| Formula | Symmetry | System | lab value | Method | Remark | Result |
|---|---|---|---|---|---|---|
| LiMg2N2 | P-3m1 | - | - | DFT (r2SCAN) | - | net magnetic moment 0.20 μB per atom |
| MgCoB4 | Cmmm | - | - | DFT (LDA) | - | net magnetic moment 0.00 μB per atom |
| HfSiO4 | I4_1/amd | temperature: 300, grain: 20 | thermal conductivity 11 W/(m K) (polycrystal, 295 K), thermal conductivity 13.3 W/(m K) (polycrystal, 97.6% dense, 303 K, laser flash and hot disk) | Boltzmann equation in PET-MAD, on a structure that the potential relaxed and DFT didn't | - | share of the lattice thermal conductivity that is tunnelling between modes at 300 K by the Boltzmann equation in a learned potential 2.00 %; share of the heat-carrying phonons' scattering that is by four-phonon collisions at 300 K by the Boltzmann equation in a learned potential 3.0 %; free path beyond which half of the heat is carried at 300 K by the Boltzmann equation in a learned potential 87.5 nm; lattice thermal conductivity along a at 300 K by the Boltzmann equation in a learned potential 18.84 W/(m K); lattice thermal conductivity along b at 300 K by the Boltzmann equation in a learned potential 18.84 W/(m K); lattice thermal conductivity along c at 300 K by the Boltzmann equation in a learned potential 27.02 W/(m K) |
| CuHgZnAlS4 | I-4 | (101) surface | - | r2SCAN+rVV10 | may be polar | surface energy 0.80 J/m² |
| Li2SiSb | P4/mmm | (100) face | - | DFT (r2SCAN) | - | surface energy 0.38 J/m² |
| C29H4 | P-1 | carriers: holes | - | hybrid DFT (HSE06) | - | hole mass in HSE06, in the lightest direction 0.06 mₑ; hole mass in HSE06, in the heaviest direction 33.72 mₑ; density-of-states mass of the holes in HSE06 0.52 mₑ; assured density-of-states mass of the holes in HSE06 0.52 mₑ; complexity factor of the holes in HSE06 5.8; assured complexity factor of the holes in HSE06 5.8 |
| KSbSe2 | C2/c | - | - | r2SCAN+rVV10 | - | formation energy -0.81 eV per atom |
| Be2TeSe | P-4m2 | temperature: 300 | - | DFT (r2SCAN) | - | lattice thermal conductivity in its best direction at 300 K by the Boltzmann equation in r2SCAN 48.32 W/(m K); mean lattice thermal conductivity with one isotope of each element at 300 K by the Boltzmann equation in r2SCAN 64.02 W/(m K); share of the heat-carrying phonons' scattering that is by four-phonon collisions at 300 K by the Boltzmann equation in r2SCAN 6.0 %; free path beyond which half of the heat is carried at 300 K by the Boltzmann equation in r2SCAN 117.3 nm; lattice thermal conductivity along a at 300 K by the Boltzmann equation in r2SCAN 48.32 W/(m K); lattice thermal conductivity along b at 300 K by the Boltzmann equation in r2SCAN 48.32 W/(m K) |